DFT results

compound; symmetry; system; method; remark; result; expt.
V2CuGa; Ama2; -; GGA-PBEsol; -; average DOS within approximately ±0.2 eV of the Fermi level 0.943 states/eV per atom; -
Sc3Cd2In; P4/mmm; under biaxial strain of -1.2% in the (100) plane; GGA-PBEsol; -; "average DOS within approximately ±0.2 eV of the Fermi level 0.997 states/eV per atom; strain energy per atom 1.092 meV per atom; average in-plane stress (σxx + σyy)/2 (tensile > 0) -0.652 GPa"; -
Ni2GeSi; Pmc21; ε_[100] = +0.8%, uniaxial; r²SCAN; -; longest Ni–neighbour distance in the first coordination sphere 2.750 Å; -
TiAuAl; P63/mmc; +1.5% equibiaxial strain in (10-10), other strain components zero; MS-PBEl; -; computed bandgap energy 0.0 eV; -
Ta3TiO8; I-42m; -; r2SCAN+D3(BJ)-ATM; doubtful: it includes the strain energy of another functional's geometry; E_form -2.9 eV atom⁻¹; -
Ru4Si3Ge; R3; ε_[1-100] = -1.2%, uniaxial; HSE; -; volume 13 Å^3/atom; -
Ta3Ru4Cu; Pmmm; +2% uniaxial strain along [001]; GGA-PBEsol; -; computed bandgap energy 0.0 eV; -
BaSnZr2O6; Amm2; -; WC; -; volume 15 Å^3/atom; -
Cd3Mg2Se3TeS; Cm; -; GGA-PBEsol; -; computed lowest direct bandgap 0.826 eV; -
Hg6S2SeTe3; P3m1; -; r²SCAN; -; volume 31 Å^3/atom; -
mercury(II) sulfide; R3m; -; vdW-DF3-opt2; doubtful: it includes the strain energy of another functional's geometry; E_form -0.2 eV atom⁻¹; HgS (red, P3121): formation enthalpy -58.24 kJ/mol, or -0.3018 eV/atom (298 K)
Mg3Pd4Ga2; P-3m1; +1.2% biaxial strain in the (0001) plane; GGA-PBEsol; doubtful; strain energy per atom 3.285 meV per atom; -
Ba2GaAl; R3m; -; WC; doubtful; "average DOS within approximately ±0.2 eV of the Fermi level 0.692 states/eV per atom; average vF 2.449 10⁵ m/s"; -
CaAgAs; P-6m2; -; WC; -; volume 23 Å^3/atom; CaAgAs (P-62m): volume 21.32 Å³/atom (diffraction)
Pd5Ge; Cmme; -; GGA-PBEsol; without LO-TO splitting; ω_max(Γ) 241 cm⁻¹; -
V2Os; P-3m1; -; SOGGA11; -; lowest q = 0 optical phonon frequency ν_opt (minus sign if imaginary) 199.8 cm⁻¹; -
C4H7BrINS2; Cc; -; TASK; -; computed bandgap energy 3.1 eV; -
U2BiN2; I4/mmm; under biaxial strain of +2.4% in the (001) plane; LDA; -; net magnetic moment μ 0.6 μ_B/atom; -
Cd3Zn2STe4; R3m; -; PBEsol+D3(BJ); -; computed lowest direct bandgap 0.230 eV; -
LiFeBr2I2; C2; -; HSE; -; "smallest first-neighbour distance of iodine 2.551 Å; longest I–neighbour distance in the first coordination sphere 2.814 Å"; -
Mg2VO3; Immm; -; vdW-DF-C09; doubtful: it includes the strain energy of another functional's geometry; E_form -2.6 eV atom⁻¹; -
Zn2AuGaSe4; Amm2; -; vdW-DF-C09; -; E_form -0.3 eV atom⁻¹; -
HfAuGeSi; P4/nmm; in the unit cell of HfCuGeSi; GGA-PBEsol; -; average DOS within approximately ±0.2 eV of the Fermi level 0.366 states/eV per atom; -
VTaGe; I4/mmm; in the unit cell of HfTaGe; GGA-PBEsol; -; "average DOS within approximately ±0.2 eV of the Fermi level 1.043 states/eV per atom; DOS spin polarization near EF 43.23 %; largest local magnetic moment (spin contribution) 0.594 Bohr magnetons"; -